DFT results

[r²SCAN] Ag2CaLi2As2 (R-3m, no. 166): volume = 19 Å³ per atom
[LDA] Cu2AgO4 (C2/c, no. 15): density of states within about 0.4 eV of the Fermi level = 0.419 states/eV per atom
[GGA-PBEsol] Co4Sc3LaGe2Si2 (I4mm, no. 107): density of states within about 0.4 eV of the Fermi level = 0.871 states/eV per atom, shear modulus (Hill average) = 35.63 GPa, Young's modulus (Hill average) = 94.57 GPa, highest zone-centre vibration of the computed cell = 381.2 cm⁻¹, energy of mixing from La2Co2GeSi and Sc2Co2GeSi in the P4mm structure = 53.74 meV/atom, Poisson's ratio (Hill average) = 0.327
[MEAM (force field)] Co3V(0001) (P6_3/mmc, no. 194), 18.0 Å slab: surface energy = 2.1 J/m²
[r²SCAN] RbInW2O8 (P-3m1): lattice constant a = 5.875 Å, lattice constant c = 7.580 Å [expt.: a = 5.84, c = 7.598 Å (diffraction)]
[HSEsol] SnNi2LaP(100) (P4/nmm, no. 129), 6.4 Å slab: calculated band gap = 0.0 eV
[LDA] AgCr2S4 (C2/m, no. 12): net magnetic moment = 0.7 μB per atom
[GGA-PBEsol] Ga4CoRh2La(11-20) (R-3m, no. 166), 4.2 Å slab: density of states within about 0.2 eV of the Fermi level = 0.660 states/eV per atom
[GGA-PBEsol] AlScGe (P4/nmm, no. 129), neutral antisite Al on the Ge sublattice (AlGe), calculated in a cell of 24 atoms: density of states within about 0.4 eV of the Fermi level = 0.493 states/eV per atom
[HSE06] Co2BaSi2, (101) slab, ~11 Å thick, indexed on the ordered crystal's axes: work function = 4.0 eV
[HSE06] GaVMgO4 (Imma, no. 74), neutral O vacancy (Vac_O) (next to 1 Ga, 1 Mg and 2 V), calculated in a cell of 28 atoms: net spin moment of the cell = 8 μB, largest spin moment on one atom = 1.635 μB
[HSE12s+SOC] InTl4Br5(100) (I4/m, no. 87), 15.5 Å slab: calculated smallest direct gap = 2.440 eV